{"compound": "Ga6AsP2Sb3", "space_group": "C2/m", "system": "on the lattice of In6AsP2Sb3", "method": "PBEsol", "remark": "without LO-TO splitting", "top zone-centre optical mode [cm-1]": 209}
{"compound": "NbYSi", "space_group": "#129", "method": "HSE06", "remark": "without LO-TO splitting", "top zone-centre optical mode [cm-1]": 321}
{"compound": "HgF", "space_group": "#139", "system": "at 2 gigapascals", "method": "LDA+SOC", "remark": "without LO-TO splitting", "top zone-centre optical mode [cm-1]": 352}
{"compound": "Lu3AuO6", "space_group": "P-1", "system": "on the lattice of Lu3CuO6", "method": "PBEsol", "remark": "without LO-TO splitting", "top zone-centre optical mode [cm-1]": 694}
{"compound": "AuPt₂Ti₃", "space_group": "#123", "method": "PBEsol", "remark": "without LO-TO splitting", "top zone-centre optical mode [cm-1]": 246}
{"compound": "zinc-blende MgS", "method": "PBEsol", "remark": "without LO-TO splitting", "top zone-centre optical mode [cm-1]": 334, "experiment": "MgS (Fm-3m): highest zone-centre phonon 240 cm⁻¹ (infrared spectroscopy)"}
{"compound": "Ga₆P₂As₃Sb", "space_group": "#115", "system": "lattice parameters set to In₆P₂As₃Sb values", "method": "PBEsol", "remark": "without LO-TO splitting", "top zone-centre optical mode [cm-1]": 275}
{"compound": "ordered EuCuSi₀.₅Ge₀.₅", "space_group": "#187", "system": "lattice parameters set to Ca₂Cu₂SiGe values", "method": "SevenNet-0 (machine-learned potential)", "remark": "without LO-TO splitting", "top zone-centre optical mode [cm-1]": 285}
{"compound": "ordered Cd₀.₂Hg₀.₄Zn₀.₄Se", "space_group": "#160", "system": "ε_biax = +1.2% in the (0001) plane", "method": "r2SCAN", "remark": "without LO-TO splitting", "top zone-centre optical mode [cm-1]": 221}
{"compound": "H₅NI₂", "space_group": "#44", "method": "HSE06+D3", "remark": "without LO-TO splitting", "top zone-centre optical mode [cm-1]": 3298}
{"compound": "Sr4Au4As3P", "space_group": "Imm2", "system": "-1% biaxial strain in the (001) plane", "method": "PBEsol", "remark": "without LO-TO splitting", "top zone-centre optical mode [cm-1]": 308}
{"compound": "Ga2Al3N5", "space_group": "R3m", "system": "-2.4% biaxial strain in the (0001) plane", "method": "r2SCAN", "remark": "without LO-TO splitting", "top zone-centre optical mode [cm-1]": 879}
{"compound": "CdRbCl₃", "space_group": "#194", "method": "r2SCAN", "remark": "without LO-TO splitting", "top zone-centre optical mode [cm-1]": 261}
{"compound": "ScLuAs₂O₈", "space_group": "#119", "method": "PBEsol", "remark": "without LO-TO splitting", "top zone-centre optical mode [cm-1]": 883}
{"compound": "NbYO₄", "space_group": "#65", "method": "MACE-MPA-0 (machine-learned potential)", "remark": "without LO-TO splitting", "top zone-centre optical mode [cm-1]": 742, "experiment": "NbYO4 (M fergusonite (monoclinic), C2/c): highest zone-centre phonon 832 cm⁻¹ (Raman-active modes only, Raman spectroscopy)"}
{"compound": "Os₂Mn₂YLaP₄", "space_group": "#21", "method": "PBEsol", "remark": "without LO-TO splitting", "top zone-centre optical mode [cm-1]": 462}
{"compound": "InB₃P₂Sb₂", "space_group": "#5", "method": "MACE-MPA-0 (machine-learned potential)", "remark": "without LO-TO splitting", "top zone-centre optical mode [cm-1]": 435}
{"compound": "MgO", "space_group": "R3m", "method": "PBEsol", "remark": "without LO-TO splitting", "top zone-centre optical mode [cm-1]": 648, "experiment": "MgO (rocksalt, Fm-3m): highest zone-centre phonon 401 cm⁻¹ (powder, IR absorption)"}
{"compound": "Ni3Co", "space_group": "Pm-3m", "system": "on the lattice of Ni3Sn", "method": "HSE06", "remark": "doubtful: the run may have ended in a false, metastable or unconverged electronic or spin state; without LO-TO splitting", "top zone-centre optical mode [cm-1]": 228}
{"compound": "Sn₂Se", "space_group": "#194", "method": "optB88-vdW", "remark": "without LO-TO splitting", "top zone-centre optical mode [cm-1]": 136}
{"compound": "Zn4SeS2Te", "space_group": "I-4", "system": "-2% biaxial strain in the (100) plane", "method": "PBEsol", "remark": "without LO-TO splitting", "top zone-centre optical mode [cm-1]": 317}
{"compound": "Ni₄PdSr", "space_group": "#187", "method": "PBEsol", "remark": "without LO-TO splitting", "top zone-centre optical mode [cm-1]": 274}
{"compound": "MgBe₃SeTe₃", "space_group": "#160", "system": "uniaxial [0001] strain of -2.4%", "method": "r2SCAN", "remark": "without LO-TO splitting", "top zone-centre optical mode [cm-1]": 549}
{"compound": "wurtzite GaAs", "system": "ε_biax = +3% in the (112̄0) plane", "method": "LDA", "remark": "without LO-TO splitting", "top zone-centre optical mode [cm-1]": 259, "experiment": "GaAs (P63mc): highest zone-centre phonon 267 cm⁻¹ (nanostructure, Raman scattering at room temperature)"}
{"compound": "LiSiNO", "space_group": "#160", "method": "SevenNet-l3i5 (machine-learned potential)", "remark": "without LO-TO splitting", "top zone-centre optical mode [cm-1]": 1020}
{"compound": "Ta₂ZrMoSi₂", "space_group": "#42", "method": "PET-MAD-S 1.6 (machine-learned potential)", "remark": "without LO-TO splitting", "top zone-centre optical mode [cm-1]": 393}
{"compound": "AgMgP", "space_group": "#129", "method": "PBEsol", "remark": "without LO-TO splitting", "top zone-centre optical mode [cm-1]": 331}
{"compound": "InHf₂N", "space_group": "#166", "method": "HSE12s", "remark": "without LO-TO splitting", "top zone-centre optical mode [cm-1]": 545}
{"compound": "BiSnCdSb", "space_group": "#24", "method": "PET-OMAD-S (machine-learned potential)", "remark": "without LO-TO splitting", "top zone-centre optical mode [cm-1]": 169}
{"compound": "InGa2AlSb4", "space_group": "P3m1", "method": "PET-MAD-S 1.6 (machine-learned potential)", "remark": "without LO-TO splitting", "top zone-centre optical mode [cm-1]": 316}
{"compound": "RaP₂O₆", "space_group": "#162", "method": "PET-MAD-S 1.6 (machine-learned potential)", "remark": "without LO-TO splitting", "top zone-centre optical mode [cm-1]": 905}
{"compound": "CrMgTeO₆", "space_group": "#149", "method": "r2SCAN", "remark": "without LO-TO splitting", "top zone-centre optical mode [cm-1]": 692}